formula  space group  case  functional  remark  result  expt.
Pd3P2S8  P-3m1  +3% uniaxial strain along [1-100], other dimensions held  GLLB-SC  -  CBM effective mass 1.10 m_e  -
glaserite K3NaS2O8  -  at 2.5 GPa  GGA-PBE  -  computed min. direct gap 6.080 eV  -
CoNiCuAl3  P3m1  -  AM05  -  N(E) within ~0.2 eV of EF 0.406 states/eV per atom  -
SnGeS2  Cm  -  GGA-PBE  doubtful: the gap is so narrow that the bands may be inverted  harmonic mean of the directional hole effective masses 0.216 m_e  -
InAlSb2  P3m1  -  GGA-PBEsol  -  computed E_gap 0.41 eV  -
WC-type NbN  P-6m2  -2.4% biaxial strain in the (10-10) plane  PET-OMat-S (machine-learned potential)  without LO-TO splitting  ω_max(Γ) 585 1/cm  -
Zn3SeTe2  P3m1  -  Stillinger-Weber (force field)  -  average volume per atom 26.5 Å³/atom  -
Ga5AlN6  P3m1  -0.5% biaxial strain in the (0001) plane  GGA-PBEsol  -  computed min. direct gap 2.134 eV  -
CdAlTlTe4  I-4  -  GGA-PBE  doubtful  CBM effective mass 0.36 m_e  -
L10 NiFe  -  -1.6% uniaxial strain along [001]  SevenNet-0 (machine-learned potential)  -  average volume per atom 11.3 Å³/atom  unstrained NiFe (P4/mmm): volume 11.49 Å³/atom (diffraction)
Ge3S2Te  P-3m1  -  LDA  without LO-TO splitting  ω_max(Γ) 248 1/cm  -
TiSSe  -  sheet, on the lattice of SnSSe  HSE  doubtful  valence band maximum below the vacuum level 6.45 eV  -
Cd5S2SeTe2  R3m  -2.25% uniaxial strain along [0001]  r²SCAN  -  average volume per atom 29.6 Å³/atom  -
ScGaN2  P4/mmm  +1.6% uniaxial strain along [110], other dimensions held  GGA-PBE  -  mean nearest-neighbour distance 2.203 Å; shortest Sc–neighbor distance in the first coordination shell 2.203 Å; first-shell Sc bond distance (max.) 2.238 Å  -
In2SeS  R3m  -  PBEsol+D3(BJ)  -  CBM effective mass 0.08 m_e  -
SrAl6HfO12  C2  +1.5% biaxial strain in the (001) plane  SevenNet-l3i5+D3(BJ) (machine-learned potential)  -  E_strain 1.861 meV/atom; average of the two in-plane principal stresses (tension taken as positive) 1.513 GPa  -
SrNi4O7  C2/c  -  PBE+U  -  maximum local spin moment 2.020 μB  -
AgAsO3  R3m  -  PBEsol+D3  -  CBM effective mass 0.30 m_e  -
Pb2SiGe3  P3m1  on the lattice of Sn2SiGe3  GGA-PBE  -  N(E) within ~0.2 eV of EF 0.124 states/eV per atom  -
TlGaPAs  Pmm2  -  PBEsol+D3  -  E_form -0.07 eV/atom  -
Re2Si  P6_3/mmc  on the lattice of Fe2Si  GGA-PBEsol  -  N(E) within ~0.2 eV of EF 0.844 states/eV per atom  -
Li2NbBiO6  R-3  -  GGA-PBEsol  -  unit cell dimension a 5.209 Å; c 14.33 Å; density 6.092 g/cm³; mean nearest-neighbour distance 1.967 Å  -
corundum-type Ti2O3  R-3c  +1% uniaxial strain along [0001]  LDA  doubtful  N(E) within ~0.2 eV of EF 0.439 states/eV per atom  -
m-HfO2  -  -3% uniaxial strain along [001], other dimensions held  optB88-vdW  doubtful  harmonic mean of the directional hole effective masses 2.637 m_e  -
WMo7N8  P2/m  +1% biaxial strain in the (100) plane  SevenNet-0 (machine-learned potential)  -  average volume per atom 10.3 Å³/atom  -
Cu2PF  P-4m2  -  SevenNet-0 (machine-learned potential)  -  bulk elastic modulus 95 GPa  -
GaAlN2  P3m1  +1% biaxial strain in the (0001) plane  GGA-PBE  -  unit cell dimension a 3.204 Å; c 15.34 Å; density 4.555 g/cm³; mean nearest-neighbour distance 1.931 Å; shortest Al–neighbor distance in the first coordination shell 1.909 Å; first-shell Al bond distance (max.) 1.936 Å  -
AgCuPtSn  F-43m  -  LAK  -  N(E) within ~0.2 eV of EF 0.289 states/eV per atom; Fermi-surface average of vF 11.33 10⁵ m/s  -
WNbRh3Al7  P312  -  GGA-PBE  -  average volume per atom 15.3 Å³/atom  -
SnGe  I-4m2  at 6 GPa  PBEsol+SOC  -  N(E) within ~0.2 eV of EF 0.391 states/eV per atom; Fermi-surface average of vF 13.19 10⁵ m/s  -
Fe2V2O7  Fdd2  -  PBE+U  -  unit cell dimension a 8.865 Å; b 20.39 Å; c 6.827 Å  -
ZrNbC2  R-3m  -  GGA-PBE  -  E_form -0.80 eV/atom  -